Calculated properties

PBE predicts that ZrSi3O8 (Fmm2) (remark: doubtful: it includes the strain energy of another functional's geometry) has a formation energy of -2.8 eV/atom.
PBEsol predicts that WMoO6 (Amm2) (under biaxial strain of -1.6% in the (001) plane) (remark: doubtful) has a hole mass (harmonic mean over directions) of 1.508 m_e.
In the lab, unstrained RuGe (P213) shows a = 4.847 Å (X-ray diffraction). PBE predicts that FeSi-type RuGe (under biaxial strain of +1% in the (111) plane) has a lattice constant a of 4.911 Å, a density of 9.740 g/cm³, a mean distance to the nearest neighbour of 2.475 Å, a shortest distance from Ru to its first shell of neighbours of 2.459 Å, a longest distance from Ru to its first shell of neighbours of 3.023 Å and a strain normal to the (111) plane of -0.586 %.
r²SCAN+D3(BJ) predicts that Mo3NbSe8 (Pmm2) has a density of states within about 0.4 eV of the Fermi level of 0.257 states/eV per atom.
LDA predicts that rock-salt GeS (Fm-3m) has a shear modulus (Hill average) of 57.25 GPa, a Young's modulus (Hill average) of 137.3 GPa, an elastic constant C11 of 216.4 GPa, an elastic constant C12 of 5.87 GPa, an elastic constant C44 of 37.14 GPa and a Poisson's ratio (Hill average) of 0.199.
LAK gives SnSiO4 (Pnc2) (remark: doubtful: it relaxed to a cell whose proportions differ from the given one's by over 8%) a volume of 10 Å³/atom.
PBE gives AlBN2 (P-4m2) (+2% biaxial strain in the (100) plane) (remark: doubtful) a hole mass (harmonic mean over directions) of 0.723 m_e.
PBE+D3(BJ) predicts that Mo2SSe3 (P3m1) (+4.5% shear strain between [1-100] and [11-20]) has a hole mass (harmonic mean over directions) of 0.883 m_e, an energy relative to the unstrained cell of 9.154 meV/atom and a shear stress of 3.413 GPa.
PBEsol predicts that AgCs2SbI6 double perovskite has a calculated band gap of 0.2 eV.
PBEsol predicts that SrZrO3 (Pnma) has an electron effective mass of 0.67 m_e.
PBE gives Pb2SeSO6 (Pm) a calculated band gap of 3.0 eV.
PET-OMat-S+D3(BJ) (machine-learned potential) predicts that CdCl2-type NiCl2 (under biaxial strain of -2% in the (0001) plane) has a lowest optical phonon at the zone centre (negative if imaginary) of 174.3 cm⁻¹.
SevenNet-l3i5 (machine-learned potential) predicts that Ge2ZrHfO6 (Pmm2) has a volume of 14 Å³/atom.
r2SCAN gives Zn2SSe (P3m1) (under biaxial strain of -0.5% in the (0001) plane) a volume of 21 Å³/atom.
PBE+D3(BJ) gives SnAl2MgO6 (P-3m1) (under biaxial strain of -3% in the (0001) plane) (remark: doubtful) a calculated band gap of 0.2 eV.
PBE gives Ni9PtFe2 (P4/mmm) (under biaxial strain of +2% in the (001) plane) a calculated band gap of 0.0 eV.
Measurements on unstrained As (Cmce) find a volume of 22.13 Å³/atom (diffraction). PBE+D3(BJ) predicts that As (Cmce) (-1.5% uniaxial strain along [001]) has a volume of 21 Å³/atom.
LDA (VWN) predicts that CoTe2 (P63/mmc) (remark: doubtful: it includes the strain energy of another functional's geometry) has an energy relative to the Pnnm structure of 148.0 meV/atom.
MACE-MPA-0 (machine-learned potential) gives inverse Heusler AlCoMn2 (under biaxial strain of +0.8% in the (001) plane) an energy relative to the unstrained cell of 0.791 meV/atom and a mean in-plane stress, positive in tension of 1.354 GPa.
PBEsol gives GaInAsSb (P3m1) ([0001]–[1-100] shear strain: +1.5%) a mean distance to the nearest neighbour of 2.551 Å, a shortest distance from Sb to its first shell of neighbours of 2.638 Å and a longest distance from Sb to its first shell of neighbours of 2.826 Å.
optB88-vdW predicts that WZrGe4 (P2) (under biaxial strain of +1% in the (001) plane) has a density of states within about 0.4 eV of the Fermi level of 0.366 states/eV per atom.
PBEsol predicts that TiSi2C3 (P3m1) (under biaxial strain of -1.5% in the (0001) plane) has an electron effective mass of 0.62 m_e.
PBE gives B1 AlN (at 3 gigapascals) an enthalpy relative to the wurtzite structure of 127.7 meV/atom.
revTPSS gives Zn2PbPSb (P4mm) (at 2 gigapascals) a density of states within about 0.2 eV of the Fermi level of 0.395 states/eV per atom.